Task: estimate the r2SCAN+rVV10 result for Th₂CsAs₂P in P3m1, trigonal.
Answer: V/N 32.0 Å³/atom

Q: What does r2SCAN give for MoVC in P31m, trigonal?
A: The total magnetic moment per atom is 0.00 μ_B/atom.

Task: estimate the r2SCAN result for Tl2Sc3Zr2N4 in P-3m1.
Answer: crystallographic density Dx 7.99 g/cm³, energy relative to competing phases 109 meV per atom, E_coh 5.76 eV atom⁻¹ and N(EF) 0.35 per eV per atom

Task: estimate the PBEsol result for Dy5Sc3Ir2In2 in F-43m (remark: 4f moments left out).
Answer: total magnetic moment per atom 0.00 μ_B/atom

Task: estimate the r2SCAN result for Nb₂Hf₂Ge₂C₃ in R3̄m, rhombohedral.
Answer: V/N 14.2 Å³/atom

Q: What does r2SCAN give for the (100) AlPdBa surface in P2₁3, cubic?
A: The vacuum work function is 3.01 eV.

Q: What does r2SCAN+U give for Pu₆AuRb₅Cl₃₆ in R3, rhombohedral?
A: The E_f is -1.71 eV atom⁻¹.

Q: What does r2SCAN+rVV10 give for Bi₃Cu₄Ni₄Sb in Fm3̄m, cubic?
A: The V/N is 16.4 Å³/atom.

Task: estimate the r2SCAN result for Zr₁₂As₁₃ in P3̄m1, trigonal.
Answer: V/N 20.8 Å³/atom

Task: estimate the r2SCAN result for Ga₂Zr₆C in P2₁/c, monoclinic.
Answer: crystallographic density Dx 6.50 g/cm³, energy relative to competing phases 98 meV per atom, E_coh 5.78 eV atom⁻¹ and N(EF) 0.79 per eV per atom

Q: What does r2SCAN+rVV10 give for MoHg7As6P6O in P1?
A: The crystallographic density Dx is 7.24 g/cm³, the energy relative to competing phases is 298 meV per atom and the E_coh is 2.50 eV atom⁻¹.

Q: What does r2SCAN give for ordered Ti₃Sn₀.₀₆₂₅Si₀.₉₃₇₅ in P6̄m2, hexagonal?
A: The E_f is -0.46 eV atom⁻¹.

In experiments on Al3Ti (I4/mmm), the formation enthalpy is -148 kJ/mol (at 298 K, by direct reaction calorimetry).
Q: What does r2SCAN give for D022 Al₃Ti in I4/mmm, tetragonal?
A: The E_f is -0.43 eV atom⁻¹.

Task: estimate the r2SCAN result for MnEr₂N₃ in Immm, orthorhombic.
Answer: E_f -1.53 eV atom⁻¹

Q: What does PBEsol give for Al8NbMo3N16H8 in P63/mmc?
A: The E_f is -0.93 eV atom⁻¹.

Task: estimate the r2SCAN+D4 result for the (001) Sb₃SeS₃ surface in P1̄, triclinic.
Answer: vacuum work function 4.83 eV